DFT results

Cr3B4 (Immm) by PBEsol => atomic volume 7.8 Å³/atom; vs experimental value: volume 8.20 Å³/atom (diffraction)
spinel CdIn2S4 by mBJ => direction-averaged hole mass mh (harmonic mean) 1.129 mₑ; vs experimental value: hole mass 0.3 m_e
NaYSeTe (R3m) by PBEsol => atomic volume 27.7 Å³/atom
spinel ZnIn2O4 by SevenNet-l3i5 (machine-learned potential) => atomic volume 13.3 Å³/atom
GaP (P63mc), on the lattice of InP by HSE06 => computed VBM–CBM gap 0.54 eV; vs experimental value: unstrained GaP (zinc-blende, F-43m): band gap 2.3 eV (indirect)
MgCd4S3Se2 (Cm) by SevenNet-0 (machine-learned potential) => ΔHf -0.65 eV/atom
Bi2RuAlO6 (P4/mmm), pressure: 8 GPa by PBEsol+U => computed VBM–CBM gap 0.00 eV
Sc2FeAlO6 (P4/mmm), pressure: 12 GPa by PBE+U => magnetization M 0.29 μB/atom